Computed values

MACE-MPA-0 (machine-learned potential) predicts that monoclinic Ba4ZnAg2Al [Cm] (remark: doubtful: it relaxed to a cell whose proportions differ from the given one's by over 8%) has a volume per atom of 36.7 Å³ per atom.
HSE06 hybrid DFT predicts that monoclinic Fe3Au8 [C2/m] has a volume per atom of 16.7 Å³ per atom.
GGA-PBEsol gives orthorhombic Ag2Al [Cmmm] (-0.5% uniaxial strain parallel to [010]) a volume per atom of 16.1 Å³ per atom.
r2SCAN meta-GGA predicts that monoclinic Ti8Si2C3N [Cm] has a volume per atom of 12.5 Å³ per atom.
r2SCAN meta-GGA gives monoclinic Rb3KCa2Pb2 [Pm] (+1% isotropic strain within the (100) plane) a volume per atom of 52.7 Å³ per atom.
rev-vdW-DF2 gives SrBi2S4 [R3m] a volume per atom of 26.1 Å³ per atom.
OFR2 gives tetragonal Ni4GeSi3 [P4mm] a volume per atom of 11.7 Å³ per atom.
EAM (force field) predicts that Co2PtNi [P4/mmm] (-1.6% biaxial strain in the (001) plane) has a volume per atom of 11.6 Å³ per atom.
HSE06 hybrid DFT predicts that tetragonal LaMnNP [P4/nmm] (spin-restricted) has a volume per atom of 14.5 Å³ per atom.
HSE06+D3(BJ) gives rhombohedral In3Se4 [R-3m] (-2.4% uniaxial strain parallel to [1-100]) a volume per atom of 23.8 Å³ per atom.
MACE-MPA-0 (machine-learned potential) gives TaTiCo3Cu [R3m] a volume per atom of 12.8 Å³ per atom.
GGA-PBEsol predicts that Ag2ZnSiS4 [Pc] has a volume per atom of 20.2 Å³ per atom.
r2SCAN meta-GGA gives tetragonal BaLa2ZnS5 [I4/mcm] a volume per atom of 24.3 Å³ per atom. In the lab, it shows a volume of 24.20 Å³/atom (diffraction).
GGA-PBEsol gives monoclinic Na2SiS3 [C2/m] a volume per atom of 22.2 Å³ per atom.
GGA-PBEsol gives cubic TiRh3B [Pm-3m] a volume per atom of 13.0 Å³ per atom.
GGA-PBEsol gives trigonal Ta4Hf5 [P-3m1] a volume per atom of 19.7 Å³ per atom.